Compound & Space group & observed & Theory & Cell volume per atom [Å^3/atom] \\
\hline
HI & #36 & HI (C2/c): volume = 28.91 Å³/atom (diffraction) & r²SCAN+D4 & 29 \\
Cd2B5O9I·H2O & P1 & - & PBEsol & 11 \\